Simulation summary

BaNiZn (space group P63/mmc) by HSE03 → density of states within about 0.2 eV of the Fermi energy 0.536 states/eV per atom
rubidium calcium chloride RbCa2Cl5 (space group Immm), at 1.5 GPa by DFT (LDA) → atomic volume 24 A^3/atom
CuAgCdSnSTe3 (space group P1) by HSE12s → calculated Eg 0.8 eV
beryllium lead bismuth antimonide Be2Pb2BiSb3 (space group C2) by DFT-r2SCAN → average of the 4 shortest interatomic distances from the Pb site 2.944 Å
Ca2Al2S5 (space group Ima2) by DFT-PBEsol (remark: doubtful) → hole effective mass mh* harmonically averaged over directions 0.649 m_e
CmPt2 (space group Fd-3m) by PBEsol+SOC → density of states within about 0.2 eV of the Fermi energy 0.479 states/eV per atom, largest on-site spin moment 6.399 Bohr magnetons, largest orbital moment magnitude on any atom 0.132 Bohr magnetons
BaSbBiO6 (space group P312) by PET-MAD-S 1.6+D3(BJ) (machine-learned potential) → G_Hill 36.32 GPa, polycrystalline Young's modulus (Hill) 95.76 GPa, C11 188.0 GPa, C12 97.66 GPa, C13 48.29 GPa, C33 96.46 GPa
gold copper oxide AuCu3O2 (space group P2) by DFT-r2SCAN → D_calc 8.359 g/cm^3, mean nearest-neighbour distance 1.874 Å, unit-cell parameter a 4.369 Å, b-axis length 4.300 Å, c 8.885 Å, cell angle beta (conventional cell) 92.80 deg
AgIn2AsSe2 (space group I-4m2) by DFT (LDA) → atomic volume 27 A^3/atom
lithium potassium bismuth iodide LiK2BiI6 (space group R3) by PET-MAD-S 1.6 (machine-learned potential) (remark: without LO-TO splitting) → highest-frequency Γ mode without LO–TO splitting 230 cm-1
Heusler MnCo2Sn, +3% uniaxial strain along [110] by DFT-HSE06 (remark: doubtful) → atomic volume 15 A^3/atom [measured: unstrained MnCo2Sn (Fm-3m): volume 13.57 Å³/atom (diffraction)]
zirconium molybdenum sulfide ZrMoS4 (space group Pm) by SCAN+rVV10 → calculated Eg 0.0 eV
CaAgZnAl2 (space group Imm2) by DFT-r2SCAN → density of states within about 0.2 eV of the Fermi energy 0.414 states/eV per atom, intraband plasma frequency ωp (isotropic average) 6.386 eV, direction-averaged ρλ 10.77 10⁻¹⁶ Ω m²
intermetallic RuAl7 (space group P-1) by DFT-PBEsol → lowest optical phonon frequency at Γ (imaginary shown as negative) 125.0 cm-1, e-ph coupling constant 0.745, electronic MFP λe (T = 300 K) 4.294 nm
SiO2 (space group Ibam), -3.6% biaxial strain in the (010) plane by DFT-r2SCAN → maximum first-shell Si–neighbour separation r_max 1.625 Å, (010) out-of-plane strain 1.570 %
Ga2AlP2As (space group I-4m2), at 1 GPa by DFT-PBEsol → atomic volume 21 A^3/atom
strontium silver magnesium phosphide Sr3Ag2Mg2P4 (space group P-3m1) by optB88-vdW → electron effective mass 0.43 m_e
HgMg4SSe4 (space group R3m) by r2SCAN+rVV10 → electron effective mass 0.17 m_e
intermetallic Ta4NbBi (space group Amm2) by SevenNet-l3i5 (machine-learned potential) (remark: doubtful: it relaxed to a cell whose proportions differ from the given one's by over 8%) → transverse acoustic velocity vT in polycrystalline form 1.119 km/s, Debye temperature from elastic wave velocities 141.7 K
magnesium lead titanium oxide MgPbTi2O6 (space group Pmm2) by LAK → calculated Eg 3.4 eV
indium gallium aluminum nitride In2GaAl2N5 (space group R3m) by DFT-HSE06 → calculated Eg 1.8 eV
sodium gallium oxide NaGaO2 (space group R-3m) by DFT-HSE06 (remark: without LO-TO splitting) → highest-frequency Γ mode without LO–TO splitting 586 cm-1
Sn2AsS (space group R-3m), -3.6% uniaxial strain along [11-20], other dimensions held by DFT-r2SCAN (remark: without LO-TO splitting) → highest-frequency Γ mode without LO–TO splitting 173 cm-1
B2 NiAl (space group Pm-3m) by DFT-PBEsol → density of states within about 0.4 eV of the Fermi energy 0.440 states/eV per atom
magnesium cadmium telluride MgCd4Te5 (space group R3m), +0.75% uniaxial strain along [1-100] by DFT (LDA) → calculated Eg^dir 0.852 eV
Na3Li3H4At2 (space group C222) by DFT-PBEsol → εs 13
BaPbNb2N2O4 (space group I4mm) by DFT-r2SCAN → atomic volume 15 A^3/atom
yttrium ruthenium phosphide YRu2P2 (space group Fmmm) by DFT-r2SCAN → density of states within about 0.4 eV of the Fermi energy 0.348 states/eV per atom, highest zone-center phonon frequency of the computed cell 416.4 cm-1
potassium indium oxide KInO2 (space group P6_3/mmc), +2% biaxial strain in the (11-20) plane by N12 → energy relative to the unstrained structure 6.039 meV per atom, average in-plane stress (tensile positive) 3.450 GPa
intermetallic Nb2Mo3Al (space group R-3m) by DFT-r2SCAN → atomic volume 17 A^3/atom
HfZrMn2Fe2P4 (space group C222) by DFT-HSE06 → atomic volume 13 A^3/atom
intermetallic Ba2Sr2ZnAu (space group P-4m2) by WC → atomic volume 37 A^3/atom